| Compound | Symmetry | System | lab value | Method | Remark | Result |
|---|---|---|---|---|---|---|
| In₂CaBaAsP | C2/m, No. 12 | - | - | GW (G₀W₀@r2SCAN) | - | computed bandgap energy 0.65 eV |
| HgAl2Se2 | R-3m | - | - | mBEEF | - | formation energy -0.66 eV/atom |
| Ba2ZrTiO6 | Fm-3m | - | - | RPA@r2SCAN | doubtful: the cell and its end members may not have kept one structure | excess enthalpy over a mechanical mixture of R3m BaTiO$_{3}$ and R3m BaZrO$_{3}$ 3.646 meV per atom |
| Ba3SrI4Br4 | Pm | - | - | PET-OMat-S (machine-learned potential) | - | formation energy -2.14 eV/atom |
| Li$_{2}$TlGaTe$_{4}$ | I$\bar{4}$, No. 82 | - | - | DFT (LDA) | - | computed bandgap energy 0.97 eV |
| CdZnSSe | R3m | -3% uniaxial strain along [0001] | Cd0.5Zn0.5S0.5Se0.5 (wurtzite, P63mc): band gap = 2.43 eV (film, 300 K, optical transmission) | PBE0 | - | computed direct band gap 2.445 eV |
| Cs$_{2}$SiP$_{2}$ | Ibam, No. 72 | on the lattice of Cs2GeP2 | - | DFT-HSE06 | - | computed direct band gap 2.470 eV |
| Ti$_{2}$CO | R3m, No. 160 | - | - | RPA@r2SCAN | - | formation energy -1.82 eV/atom |
| Y$_{3}$Pd$_{2}$Cu | P4/mmm, No. 123 | - | - | DFT-PBEsol | - | lowest zone-center optical phonon frequency (negative if imaginary) 62.69 cm⁻¹; ρ$_{ph}$(300 K) in the ab plane 16.84 μΩ-cm; phonon contribution to the c-axis resistivity at room temperature 28.69 μΩ-cm; electron-phonon coupling parameter 0.365; conduction-electron mean free path at room temperature 6.675 nm |
| V$_{4}$Ni | C2/m, No. 12 | - | - | MEAM (force field) | - | lowest zone-center optical phonon frequency (negative if imaginary) 145.4 cm⁻¹ |
| LiPd$_{2}$Sn | Fm$\bar{3}$m, No. 225 | on the lattice of ZrPd2Sn | - | DFT-PBEsol | - | lowest zone-center optical phonon frequency (negative if imaginary) 68.69 cm⁻¹ |
| SrTiPt2In | I-4m2 | - | - | DFT-HSE06 | - | lowest zone-center optical phonon frequency (negative if imaginary) 66.84 cm⁻¹ |
| cubic BaFeO$_{3}$ | Pm$\bar{3}$m, No. 221 | - | saturation moment per atom = 0.7 μB (cubic perovskite, powder, in a saturating field, magnetisation) | LDA (VWN) | - | net magnetization 0.71 μB/atom |
| InGeSb | P6$_{3}$mc, No. 186 | on the lattice of InSnSb | - | DFT-r2SCAN | - | density of states N(E) averaged over approximately E$_{F}$ ± 0.2 eV 0.340 states/eV per atom |
| CaZr$_{2}$Pt$_{2}$ | I4/mmm, No. 139 | - | - | HSEsol | - | density of states N(E) averaged over approximately E$_{F}$ ± 0.2 eV 0.360 states/eV per atom |
| In4Bi3Se | I-42m | - | - | DFT-r2SCAN | - | density of states N(E) averaged over approximately E$_{F}$ ± 0.4 eV 0.259 states/eV per atom; highest Γ-point phonon frequency of the simulation cell 144.9 cm⁻¹ |
| TiZrPtS$_{6}$ | P3m1, No. 156 | - | - | r2SCAN+D3(BJ) | - | directionally averaged hole effective mass (harmonic mean) 1.300 m₀; isotropic shear modulus μ (Hill approximation) 30.54 GPa; polycrystalline Young's modulus (Hill) 74.38 GPa; c$_{11}$ 162.7 GPa; c$_{12}$ 38.47 GPa |
| La$_{2}$PtAu | R$\bar{3}$m, No. 166 | - | - | r2SCAN+SOC | - | formation energy -1.03 eV/atom |
| LiInS$_{2}$ | Pmn2$_{1}$, No. 31 | - | - | DFT-r2SCAN | - | electron band mass 0.30 m₀ |
| Li$_{2}$LaBiS$_{4}$ | P2/m, No. 10 | - | - | DD-r2SCANH | - | computed bandgap energy 2.76 eV |
| Zr$_{3}$SSe$_{5}$ | P3m1, No. 156 | at 2 GPa | - | GFN1-xTB (tight binding) | doubtful: it relaxed to a cell whose proportions differ from the given one's by over 8% | lowest zone-center optical phonon frequency (negative if imaginary) 22.40 cm⁻¹ |
| LuTiSi | P4/nmm | on the lattice of LuTiGe | - | DFT (LDA) | - | density of states N(E) averaged over approximately E$_{F}$ ± 0.2 eV 0.911 states/eV per atom |
| famatinite-type Cu$_{3}$AsSe$_{4}$ | - | +4.5% shear strain between [110] and [001] | unstrained Cu3AsSe4 (I-42m): band gap = 0.88 eV (298 K) | r2SCAN+D4 | - | computed bandgap energy 0.00 eV |
| CaCu$_{2}$Si | R$\bar{3}$m, No. 166 | - | - | BEEF-vdW | - | formation energy -0.27 eV/atom |